Calculated properties

Mn2Fe2N in P4/mmm was studied in r2SCAN, where its mass per unit volume equals 6.670 g/cm3, its average nearest-neighbor distance ⟨dNN⟩ equals 2.099 Å, its average distance from Mn to its 2 nearest neighbors equals 1.951 Å and its average distance from Fe to its 2 nearest neighbors equals 2.334 Å.
Within HSE06, Sr6Se3TeS2 in C2/m, monoclinic is found to have a mass per unit volume of 4.286 g/cm3, an average nearest-neighbor distance ⟨dNN⟩ of 3.060 Å, a unit cell dimension a of 13.98 Å, a b of 6.294 Å, a c of 8.856 Å and a conventional unit cell angle β of 108.4 °.
AgHTe in P21/m, monoclinic was studied in PBEsol, where its mass per unit volume equals 6.752 g/cm3, its average nearest-neighbor distance ⟨dNN⟩ equals 1.832 Å, its unit cell dimension a equals 4.893 Å, its b equals 4.785 Å, its c equals 4.980 Å and its conventional unit cell angle β equals 94.01 °.
Within PBEsol, the copper indium iodide CuInI4 in I-4, tetragonal is found to have a mass per unit volume of 5.065 g/cm3, an average nearest-neighbor distance ⟨dNN⟩ of 2.603 Å, a unit cell dimension a of 6.159 Å, a c of 11.86 Å and a mean bond length between the In site and its 4 nearest neighbours of 2.752 Å.
Within r2SCAN, ScZrRh2 intermetallic in P4/mmm, tetragonal is found to have a mass per unit volume of 8.270 g/cm3, an average nearest-neighbor distance ⟨dNN⟩ of 2.814 Å, a unit cell dimension a of 3.231 Å, a c of 6.579 Å and a mean bond length between the Rh site and its 8 nearest neighbours of 2.815 Å.
Within PBEsol, MgNi2AsP in Fmm2 is found to have a mass per unit volume of 5.824 g/cm3, an average nearest-neighbor distance ⟨dNN⟩ of 2.371 Å, an average distance from P to its 5 nearest neighbors of 2.232 Å and an average distance from As to its 5 nearest neighbors of 2.328 Å.
Within r2SCAN, the hafnium zirconium vanadium nitride HfZrVN3 in P63mc, hexagonal is found to have a mass per unit volume of 9.333 g/cm3, an average nearest-neighbor distance ⟨dNN⟩ of 2.178 Å, a unit cell dimension a of 3.042 Å, a c of 16.11 Å and a mean bond length between the V site and its 6 nearest neighbours of 2.141 Å.
Within r2SCAN, Ba2TiS2Te2 in I4/mmm is found to have a mass per unit volume of 5.133 g/cm3, an average nearest-neighbor distance ⟨dNN⟩ of 2.812 Å, a unit cell dimension a of 4.892 Å, a c of 17.35 Å and a mean bond length between the Ti site and its 4 nearest neighbours of 2.446 Å.
Within PBEsol, ordered LaAs0.75Sb0.25 in Cmmm, orthorhombic is found to have a mass per unit volume of 6.296 g/cm3, an average nearest-neighbor distance ⟨dNN⟩ of 3.068 Å, a unit cell dimension a of 8.773 Å, a b of 12.40 Å, a c of 4.376 Å and a mean bond length between the La site and its 6 nearest neighbours of 3.099 Å.
Within r2SCAN, In2PBi in P3m1, trigonal is found to have a mass per unit volume of 6.146 g/cm3, an average nearest-neighbor distance ⟨dNN⟩ of 2.690 Å, a unit cell dimension a of 4.451 Å, a c of 22.19 Å and a mean bond length between the Bi site and its 4 nearest neighbours of 2.851 Å.
SrGeSb2O8 in C2/m, monoclinic was studied in r2SCAN, where its mass per unit volume equals 5.156 g/cm3, its average nearest-neighbor distance ⟨dNN⟩ equals 1.923 Å, its unit cell dimension a equals 8.170 Å, its b equals 5.651 Å, its c equals 7.430 Å and its conventional unit cell angle β equals 93.14 °.
Within HSE06, the lead beryllium zinc sulfide PbBeZn2S4 in P3m1, trigonal is found to have a mass per unit volume of 4.610 g/cm3, an average nearest-neighbor distance ⟨dNN⟩ of 2.324 Å, a unit cell dimension a of 3.788 Å, a c of 13.77 Å and a mean bond length between the Pb site and its 4 nearest neighbours of 2.816 Å.
Zr4Mo4Al3Ga in Amm2 was studied in PBEsol, where its mass per unit volume equals 7.036 g/cm3, its average nearest-neighbor distance ⟨dNN⟩ equals 2.715 Å, its unit cell dimension a equals 5.363 Å, its b equals 5.364 Å, its c equals 14.76 Å and its mean bond length between the Mo site and its 8 nearest neighbours equals 2.696 Å.
Ta5NbS4 in Cmmm was studied in r2SCAN+D3(BJ), where its mass per unit volume equals 10.90 g/cm3, its average nearest-neighbor distance ⟨dNN⟩ equals 2.569 Å, its unit cell dimension a equals 4.679 Å, its b equals 15.67 Å, its c equals 4.679 Å and its average distance from Nb to its 8 nearest neighbors equals 2.794 Å.
Within r2SCAN, ordered Ga0.625In0.375Sb in P3m1, trigonal is found to have a mass per unit volume of 5.540 g/cm3, an average nearest-neighbor distance ⟨dNN⟩ of 2.701 Å, a unit cell dimension a of 4.434 Å, a c of 29.35 Å and a mean bond length between the Sb site and its 4 nearest neighbours of 2.729 Å.
Within r2SCAN, the calcium zinc copper germanide CaZnCuGe2 in I-4m2, tetragonal is found to have a mass per unit volume of 5.803 g/cm3, an average nearest-neighbor distance ⟨dNN⟩ of 2.620 Å, a unit cell dimension a of 4.128 Å, a c of 10.55 Å and a mean bond length between the Zn site and its 4 nearest neighbours of 2.496 Å.
Within HSE06, the potassium rubidium copper arsenide KRb2Cu3As2 in R-3m, rhombohedral is found to have a mass per unit volume of 4.153 g/cm3, an average nearest-neighbor distance ⟨dNN⟩ of 2.815 Å, a unit cell dimension a of 6.068 Å, a c of 20.71 Å and an average distance from As to its 3 nearest neighbors of 2.351 Å.
Ti4O in Pm-3m was studied in r2SCAN, where its mass per unit volume equals 4.830 g/cm3, its average nearest-neighbor distance ⟨dNN⟩ equals 2.245 Å, its unit cell dimension a equals 4.147 Å and its mean first-shell distance at the Ti site equals 2.646 Å.
the copper gold antimonide Cu3AuSb8 in C2/m, monoclinic was studied in r2SCAN, where its mass per unit volume equals 7.870 g/cm3, its average nearest-neighbor distance ⟨dNN⟩ equals 2.654 Å, its unit cell dimension a equals 10.65 Å, its b equals 8.228 Å, its c equals 8.426 Å and its conventional unit cell angle β equals 128.9 °.
the strontium lutetium copper sulfide SrLuCuS3 in Cmcm, orthorhombic was studied in HSE06, where its mass per unit volume equals 5.498 g/cm3, its average nearest-neighbor distance ⟨dNN⟩ equals 2.506 Å, its unit cell dimension a equals 3.906 Å, its b equals 13.00 Å, its c equals 10.05 Å and its mean nearest-neighbour distance of S equals 2.343 Å. Measurements on it find a = 3.911, b = 12.95, c = 10.021 Å (powder XRD, on the paper's own axes).
Within r2SCAN, HfTa3In8 intermetallic in I4/mmm, tetragonal is found to have a mass per unit volume of 10.39 g/cm3, an average nearest-neighbor distance ⟨dNN⟩ of 2.900 Å, a unit cell dimension a of 6.007 Å, a c of 14.53 Å, an average distance from Hf to its 12 nearest neighbors of 3.048 Å and an average distance from Ta to its 12 nearest neighbors of 3.042 Å.
Within r2SCAN, the strontium gold phosphide SrAuP in P-6m2, hexagonal is found to have a mass per unit volume of 7.513 g/cm3, an average nearest-neighbor distance ⟨dNN⟩ of 2.758 Å, a unit cell dimension a of 4.306 Å, a c of 4.344 Å and a mean bond length between the Au site and its 3 nearest neighbours of 2.486 Å.
A15 V3Al was studied in r2SCAN, where its mass per unit volume equals 5.446 g/cm3, its average nearest-neighbor distance ⟨dNN⟩ equals 2.464 Å, its unit cell dimension a equals 4.786 Å and its mean bond length between the Al site and its 12 nearest neighbours equals 2.676 Å. Experiment gives it a = 4.83 Å (X-ray powder diffraction).
Within r2SCAN, ordered Mo0.125W0.875 in P4/mmm, tetragonal is found to have a mass per unit volume of 18.08 g/cm3, an average nearest-neighbor distance ⟨dNN⟩ of 2.742 Å, a unit cell dimension a of 4.479 Å, a c of 6.332 Å and a mean bond length between the Mo site and its 8 nearest neighbours of 2.741 Å.